Within r²SCAN, cubic perovskite CsCdCl3 is found to have a ΔHf of -1.77 eV per atom. Experiment gives CsCdCl3 (6-layer polytype, P63/mmc) a formation enthalpy of -873 kJ/mol (powder, 298.1 K, solution calorimetry).

Within r²SCAN, trigonal Hf2CN (P-3m1, trigonal) is found to have a ΔHf of -1.38 eV per atom.